Task: estimate the r2SCAN result for TaSiC2 (P3m1) (remark: without LO-TO splitting).
Answer: maximum zone-center phonon frequency (no LO-TO splitting) 798 1/cm

Task: estimate the PET-OMat-S (machine-learned potential) result for BaTiTe2H2 (Pmm2).
Answer: volume 20.5 Å³/atom

When RuP2 (Pnnm) is measured, the volume is 14.42 Å³/atom (diffraction).
Q: What does r2SCAN give for marcasite-type RuP2 (Pnnm)?
A: The volume is 14.6 Å³/atom.

Q: What does LDA give for PbZnTe2 (R-3m)?
A: The θ_D from elastic constants is 197.3 K.

Q: What does PET-MAD-S 1.6 (machine-learned potential) give for In3As2Sb (I-4m2)?
A: The shear modulus (VRH average) is 23.31 GPa, the VRH Young's modulus is 60.69 GPa, the single-crystal elastic constant C11 is 86.79 GPa, the single-crystal elastic constant C12 is 24.57 GPa, the single-crystal elastic constant C13 is 41.27 GPa and the single-crystal elastic constant C33 is 71.33 GPa.

Q: What does PBEsol give for Ga5AlN6 (Pm)?
A: The density ρ is 5.672 g cm⁻³, the nearest-neighbor distance averaged over all atoms is 1.927 angstrom, the lattice constant a is 5.481 angstrom, the unit cell dimension b is 3.167 angstrom, the c lattice constant is 7.753 angstrom and the cell angle beta (conventional cell) is 90.04 degrees.

Q: What does PBE give for TiGeO4 (Cmmm) (+2% biaxial strain in the (100) plane, other dimensions held) (remark: without LO-TO splitting)?
A: The maximum zone-center phonon frequency (no LO-TO splitting) is 727 1/cm.

Task: estimate the PBEsol result for InAlPAs (Pmm2) (+1% uniaxial strain along [001], other dimensions held) (remark: doubtful).
Answer: static dielectric constant κ 13.3

Experimentally, CaTiO3 (Pnma) has a band gap of 3.6 eV (approximate).
Task: estimate the rSCAN result for CaTiO3 (P4mm).
Answer: computed E_gap 2.74 eV

Experiment gives unstrained MgTe (P63mc) a volume of 32.42 Å³/atom (diffraction).
Q: What does PET-OMat-S (machine-learned potential) give for wurtzite MgTe (P63mc) (+1% biaxial strain in the (0001) plane)?
A: The volume is 34.9 Å³/atom.

As measured, unstrained MgF2 (rutile, P42/mnm) has a highest zone-centre phonon of 511.2 cm⁻¹ (single crystal, 300 K, Raman spectroscopy).
Q: What does vdW-DF-cx give for fluorite MgF2 (Fm-3m) (-3% uniaxial strain along [110]) (remark: without LO-TO splitting)?
A: The maximum zone-center phonon frequency (no LO-TO splitting) is 401 1/cm.

Q: What does PBE give for Fe4CoPtNi4 (Pm)?
A: The lattice constant a is 4.401 angstrom, the unit cell dimension b is 2.579 angstrom, the c lattice constant is 10.52 angstrom, the density ρ is 9.992 g cm⁻³, the nearest-neighbor distance averaged over all atoms is 2.516 angstrom and the cell angle beta (conventional cell) is 97.67 degrees.

As measured, unstrained C (Fd-3m) has a volume of 5.67 Å³/atom (diffraction).
Q: What does PBEsol give for cubic diamond (C) (+1% biaxial strain in the (111) plane)?
A: The volume is 5.7 Å³/atom.

Task: estimate the revPBE result for Hg3SSeTe (P3m1) (-0.8% biaxial strain in the (0001) plane).
Answer: volume 31.9 Å³/atom

Q: What does LDA give for Ti3VO8 (Cmmm) (started as Cmmm (form 1)) (remark: doubtful)?
A: The density of states N(E) averaged over approximately E_F ± 0.4 eV is 0.298 states/eV per atom and the spin polarization near the Fermi level is 76.32 %.

Task: estimate the PBEsol result for Ca6BiPbN2 (Fm-3m).
Answer: computed E_gap 0.00 eV

Q: What does HSE06@PBE give for MgCdSSe (P3m1)?
A: The computed E_gap is 2.21 eV.

Task: estimate the PBE result for GeSnSSe (P4/mmm).
Answer: formation energy from the elements -0.25 eV atom⁻¹

Task: estimate the PBE result for W2Mo3N5 (P-6m2) (+2.4% uniaxial strain along [0001], other dimensions held).
Answer: nearest-neighbor distance averaged over all atoms 2.193 angstrom, shortest N–neighbor distance in the first coordination shell 2.167 angstrom and distance from nitrogen to the furthest atom in its first coordination sphere 2.287 angstrom

Task: estimate the PBE result for Cd2TiSnO6 (R3) (remark: doubtful: it includes the strain energy of another functional's geometry).
Answer: formation energy from the elements -1.81 eV atom⁻¹

Task: estimate the PBEsol+D3(BJ) result for Mg3ZnO4 (Cmmm) (-3% biaxial strain in the (001) plane).
Answer: lowest ω_opt(Γ) (< 0 if imaginary) 191.0 1/cm

Task: estimate the PBEsol result for CaZn2PSb (P2/m) (on the lattice of CaZn2PAs).
Answer: nearest-neighbor distance averaged over all atoms 2.506 angstrom and mean Sb-site bond distance (CN = 2) 2.552 angstrom

Q: What does PET-OMat-S+D3(BJ) (machine-learned potential) give for Zn4Te3Se (P-43m) (remark: without LO-TO splitting)?
A: The maximum zone-center phonon frequency (no LO-TO splitting) is 192 1/cm.

Task: estimate the PBE result for a 2D sheet of SnSe2.
Answer: computed E_gap 0.79 eV